DFT results

La<sub>3</sub>ZnCrS<sub>7</sub> in P6<sub>3</sub>, hexagonal was studied in r²SCAN, where its largest atomic moment equals 2.69 μB, its magnetisation equals 0.00 T and its lead of parallel spins over the best other order equals -45 meV per magnetic atom. PrScGe in I4/mmm was studied in r²SCAN (remark: 4f moments left out), where its largest atomic moment equals 0.26 μB, its magnetisation equals 0.15 T, its size of the spin polarisation at Fermi level equals 52 % and its lead of parallel spins over the best other order equals 14 meV per magnetic atom. In experiments on it, the saturation moment per atom is 0.7833 μB (polycrystal, 2 K, magnetization). Within r²SCAN, MgFeAl<sub>5</sub> in P4/mmm, tetragonal is found to have a largest atomic moment of 1.52 μB, a magnetisation of 0.00 T, a size of the spin polarisation at Fermi level of 0.00 % and a lead of parallel spins over the best other order of -60 meV per magnetic atom. MnPd5 in P-62m was studied in r²SCAN (remark: the magnetic order is undecided), where its largest atomic moment equals 4.23 μB, its magnetisation equals 0.73 T and its lead of parallel spins over the best other order equals 6 meV per magnetic atom. Within r²SCAN, hexagonal Co<sub>2</sub>Ge is found to have a largest atomic moment of 1.58 μB, a magnetisation of 0.00 T, a size of the spin polarisation at Fermi level of 0.00 % and a lead of parallel spins over the best other order of -40 meV per magnetic atom. CaMnC in P4/nmm, tetragonal was studied in r²SCAN, where its largest atomic moment equals 1.88 μB, its magnetisation equals 0.00 T, its size of the spin polarisation at Fermi level equals 0.00 % and its lead of parallel spins over the best other order equals -12 meV per magnetic atom. Fe<sub>3</sub>NiP<sub>2</sub> in Pmm2, orthorhombic was studied in r²SCAN (remark: the magnetic order is undecided), where its largest atomic moment equals 2.40 μB, its magnetisation equals 0.00 T, its size of the spin polarisation at Fermi level equals 0.00 % and its lead of parallel spins over the best other order equals -14 meV per magnetic atom. Within r²SCAN, BaGdSb in I4/mmm, tetragonal is found to have a largest atomic moment of 7.57 μB, a magnetisation of 0.87 T, a size of the spin polarisation at Fermi level of 53 % and a lead of parallel spins over the best other order of 11 meV per magnetic atom. Cu<sub>2</sub>Nb<sub>2</sub>O<sub>7</sub> in C2/c, monoclinic was studied in r2SCAN+U, where its largest atomic moment equals 0.71 μB, its magnetisation equals 0.00 T and its lead of parallel spins over the best other order equals -5 meV per magnetic atom. Within r²SCAN, L12 Ni3Pt in Pm-3m is found to have a largest atomic moment of 0.90 μB, a magnetisation of 0.70 T, a size of the spin polarisation at Fermi level of 76 % and a lead of parallel spins over the best other order of 82 meV per magnetic atom. Experiment gives it a saturation moment per atom of 0.38 μB (Cu3Au type (L1_2), ordered, annealed, ordered; extrapolated to 0 K). Y<sub>3</sub>MnCo<sub>8</sub> in R3m, rhombohedral was studied in r²SCAN, where its largest atomic moment equals 3.96 μB, its magnetisation equals 0.94 T, its size of the spin polarisation at Fermi level equals 56 % and its lead of parallel spins over the best other order equals 20 meV per magnetic atom. Within r2SCAN+U, Y<sub>2</sub>CuO<sub>4</sub> in Cmce, orthorhombic is found to have a largest atomic moment of 0.57 μB, a magnetisation of 0.00 T and a lead of parallel spins over the best other order of -157 meV per magnetic atom.